Computed values

Crystal  Space group  observed  Functional  Cell volume per atom [Å^3/atom]
BaNi2Sn  R-3m, #166  -  r2SCAN  23
Zr4Ir  I4/m, #87  -  r2SCAN  21
hexagonal lanthanum(III) hydroxide  P6_3/m, #176  -  r2SCAN  10
V3MnFe2  P4/mmm, #123  -  r2SCAN  13
Pt2HfSn  Cmcm, #63  -  r2SCAN  19
Cs2CrBr2Cl2  Cmce, #64  -  r²SCAN+U+rVV10  33
HfZrBiSb  P-3m1, #164  -  r²SCAN+rVV10  25
PbVF6  P-1, #2  -  r²SCAN+U  15
Sr9Tl4H  I4/m, #87  -  r2SCAN  36
Sr2CaCu  Cmcm, #63  -  r2SCAN  38
Sr2Ir4InSb3  P-4m2  -  r2SCAN  22
Ba2NpTaO6  C2/m, #12  -  r2SCAN  16
Tl2Ba2CuO6  I4/mmm  Tl2Ba2CuO6 (Cmce): volume = 15.87 Å³/atom (diffraction)  r2SCAN  16
WRh3Zn2  P4/mmm, #123  -  r2SCAN  14
C12H22O4  P-1, #2  -  r²SCAN+rVV10  8
Ti6ZnGa  Pm-3, #200  -  r2SCAN  16
Li5RuO6  C2/m, #12  -  r2SCAN  8
Y3Rh9Sn3B2  P-62m  -  r2SCAN  16
InSbTe2  R-3m, #166  -  r²SCAN+rVV10  31
BaMgZnSi2  I-4m2  -  r2SCAN  22
HfVO4  I4_1md, #109  -  r²SCAN+U  11
La12AlSi5  Immm, #71  -  r2SCAN  30
CsSrTaSe4  P2_1/m, #11  -  r²SCAN+rVV10  34
KCdBr2F  P2_1/m, #11  -  r²SCAN+rVV10  27
ordered TiIn0.75Ga0.25  P4/mmm, #123  -  r2SCAN  18
GaVO3  P2_1/m, #11  -  r²SCAN+U  11
CrPt12Ga3  P4/mmm, #123  -  r2SCAN  15
Ag5Al6  C2/m, #12  -  r2SCAN  16
C3H5NS2  P-1  volume = 11.34 Å³/atom (120 K, diffraction)  r²SCAN+rVV10  11
HoTl3  Pm-3m, #221  volume = 25.40 Å³/atom (diffraction)  r2SCAN  26
ZrTaGa  Fmmm, #69  -  r2SCAN  18
Ca3Pd2Zn7  R-3m  -  r2SCAN  18